| formula | space group | case | theory | remark | result | expt. |
|---|---|---|---|---|---|---|
| Pd4Ag2Au3 | Immm | - | r²SCAN | - | density of states N(E) averaged over approximately E_F ± 0.2 eV 0.478 states/eV per atom | - |
| zirconium titanium palladium silicide (ZrTiPd2Si2) | I-4 | - | WC | - | density of states N(E) averaged over approximately E_F ± 0.4 eV 0.829 states/eV per atom | - |
| cobalt palladium carbide (CoPd5C2) | C2 | - | HSE03 | - | calculated band-gap energy 0.00 eV | - |
| Ru2Pd8Ga intermetallic | C2/m | - | PET-OMat-S (machine-learned potential) | without LO-TO splitting | highest Γ-point phonon frequency 209 1/cm | - |
| strontium titanium aluminum oxide (Sr3TiAl2O9) | P-3m1 | +3% [0001] uniaxial strain | CHGNet 0.3.0 (machine-learned potential) | - | elastic strain energy 5.975 meV per atom; σ_uniaxial (tensile > 0) 5.607 GPa | - |
| sodium indium bismuth hydride (NaInBiH) | P63mc | - | PET-MAD-S 1.6 (machine-learned potential) | without LO-TO splitting | highest Γ-point phonon frequency 1505 1/cm | - |
| V2MgO2F8 | C2/m | - | PET-OMAD-S+D3(BJ) (machine-learned potential) | - | V/N 13.9 A^3/atom | - |
| Cs2N3I | P4/mbm | on the lattice of Cs2N3Br | r²SCAN | - | C33 32.31 GPa; C44 13.10 GPa; ν_H 0.305; longitudinal sound velocity v_l (polycrystalline) 2.973 km s⁻¹; v_t (polycrystal) 1.575 km s⁻¹; Debye temperature Θ_D from the average sound velocity 172.9 K | - |
| lead cadmium tin telluride (Pb2CdSnTe4) | P-1 | - | BEEF-vdW | doubtful | density of states N(E) averaged over approximately E_F ± 0.4 eV 0.178 states/eV per atom | - |
| calcium manganese iodide (Ca2MnI6) | R-3 | - | HSE06 | - | calculated band-gap energy 4.29 eV | - |
| C22H24Te4 | P-1 | - | rVV10 | without LO-TO splitting | highest Γ-point phonon frequency 3113 1/cm | - |
| Cr2Al | I4/mcm | - | GGA-PBEsol | - | reflectivity R(λ = 589 nm) 59.30 %; index of refraction n for 589 nm light 3.923; extinction coefficient κ (λ = 589 nm) 3.784; index of refraction n for 193 nm light 1.982; extinction coefficient κ (λ = 193 nm) 2.195 | - |
| hafnium platinum nickel silicide (Hf2PtNiSi2) | R3m | lattice fixed to that of Ti2PtNiSi2 | PET-OMat-S (machine-learned potential) | - | Hill-averaged shear modulus G_H 97.54 GPa; Young's modulus (Voigt–Reuss–Hill average) 257.9 GPa; C11 366.1 GPa; C12 186.8 GPa; C13 172.1 GPa; C33 382.3 GPa | - |
| magnesium metagermanate (MgGeO3) | P21/m | +3% [010] uniaxial strain | HSE06+D3 | - | calculated band-gap energy 4.92 eV | unstrained MgGeO3 (Pbca): optical gap 5.68 eV (polycrystal, 295 K, diffuse reflectance) |
| Ni2PdAuSn2 intermetallic | P4/nmm | - | GGA-PBEsol | without LO-TO splitting | highest Γ-point phonon frequency 227 1/cm | - |
| WSb2 | Pnnm | - | GGA-PBEsol | - | E_form 0.36 eV per atom | - |